Cs1 Na1 S1 (P4/nmm) was studied in HSE06, where its calculated direct gap Eg^dir equals 3.73 eV and its calculated fundamental gap including spin–orbit effects equals 3.57 eV.
Within HSE06, C15H17ClN2O (P-1) is found to have a calculated direct gap Eg^dir of 2.36 eV and a calculated fundamental gap including spin–orbit effects of 2.34 eV.
Cl5 Cs1 Cu1 Sc1 (C2/c) was studied in r²SCAN+rVV10, where its calculated direct gap Eg^dir equals 1.68 eV.
Within HSE06, C15H11NO4S (P-1) is found to have a calculated direct gap Eg^dir of 3.63 eV and a calculated fundamental gap including spin–orbit effects of 3.56 eV.
ordered Cs1.5Na0.5ThS3 (C2/m) was studied in HSE06, where its calculated direct gap Eg^dir equals 3.73 eV, its calculated fundamental gap including spin–orbit effects equals 3.65 eV and its calculated Eg^dir (with SOC) equals 3.70 eV.
Within HSE06, C3H11ClNOP (P-1) is found to have a calculated direct gap Eg^dir of 6.63 eV and a calculated fundamental gap including spin–orbit effects of 6.58 eV.
S2 Zr1 (I4/m) was studied in r²SCAN+rVV10, where its calculated direct gap Eg^dir equals 1.48 eV.
F8 In2 Mn1 (C2/m) was studied in HSE06, where its calculated direct gap Eg^dir equals 3.41 eV.
Hg3ZrS2F6 (P-3m1) was studied in HSE06, where its calculated direct gap Eg^dir equals 5.13 eV, its calculated fundamental gap including spin–orbit effects equals 4.86 eV and its calculated Eg^dir (with SOC) equals 5.10 eV.
As2S3 (Pnma) was studied in HSE06, where its calculated direct gap Eg^dir equals 1.91 eV and its calculated fundamental gap including spin–orbit effects equals 1.79 eV. When As2S3 (amorphous, glass) is measured, the band gap is 2.5 eV. When As2S3 (phase not stated) is measured, the smallest direct gap is 2.9 eV (single crystal, 10 K, strong direct-transition edge, optical absorption).
Within HSE06, ordered Cs1.5Rb0.5ZnSn (Pm) is found to have a calculated direct gap Eg^dir of 0.93 eV, a calculated fundamental gap including spin–orbit effects of 0.94 eV and a calculated Eg^dir (with SOC) of 0.94 eV.
CoH4C6O3 (P-1) was studied in HSE06, where its calculated direct gap Eg^dir equals 4.26 eV and its calculated fundamental gap including spin–orbit effects equals 4.24 eV.
C16H19OP (Pc) was studied in HSE06, where its calculated direct gap Eg^dir equals 5.06 eV and its calculated fundamental gap including spin–orbit effects equals 4.97 eV.
Within HSE06, Fe1 Ga1 Rh1 Ti1 (F-43m) is found to have a calculated direct gap Eg^dir of 0.34 eV.
I5 In1 Tl4 (I4/m) was studied in HSE06, where its calculated direct gap Eg^dir equals 2.21 eV, its calculated fundamental gap including spin–orbit effects equals 1.93 eV and its calculated Eg^dir (with SOC) equals 1.93 eV.
ordered TlI0.6Br0.4 (C2/m) was studied in HSE06, where its calculated direct gap Eg^dir equals 2.61 eV, its calculated fundamental gap including spin–orbit effects equals 2.26 eV and its calculated Eg^dir (with SOC) equals 2.26 eV.
La1 Na1 O6 Zr2 (Imm2) was studied in HSE06, where its calculated direct gap Eg^dir equals 5.38 eV and its calculated fundamental gap including spin–orbit effects equals 5.26 eV.
Within HSE06, K2 O8 Rb1 V2 Yb1 (P-3m1) is found to have a calculated direct gap Eg^dir of 4.83 eV.
Within HSE06, RbTl2SbO4 (Cm) is found to have a calculated direct gap Eg^dir of 3.32 eV, a calculated fundamental gap including spin–orbit effects of 3.26 eV and a calculated Eg^dir (with SOC) of 3.26 eV.
Am2 In1 Nb1 O7 (Imma) was studied in r2SCAN, where its calculated direct gap Eg^dir equals 0.35 eV and its calculated fundamental gap including spin–orbit effects equals 0.30 eV.
InGaN2 (Pmc21) was studied in GW (G0W0@r²SCAN), where its calculated direct gap Eg^dir equals 1.65 eV, its quasiparticle weight at the valence band maximum equals 0.75, its quasi-particle pole strength at the conduction band bottom equals 0.79, its calculated fundamental gap including spin–orbit effects equals 1.65 eV and its calculated Eg^dir (with SOC) equals 1.65 eV. Experimentally, In0.5Ga0.5N (alloy, wurtzite, P63mc) has a band gap of 1.75 eV (film, 295 K, optical absorption).
Within HSE06, RbAl(SeO3)(SeO4) (R-3m) is found to have a calculated direct gap Eg^dir of 4.83 eV and a calculated fundamental gap including spin–orbit effects of 4.78 eV.
Li2 Mn1 O8 Sn3 (R-3m) was studied in HSE06, where its calculated direct gap Eg^dir equals 2.20 eV and its calculated fundamental gap including spin–orbit effects equals 2.18 eV.
Ag2In2Se3S (C2) was studied in HSE06, where its calculated direct gap Eg^dir equals 1.18 eV and its calculated fundamental gap including spin–orbit effects equals 1.16 eV.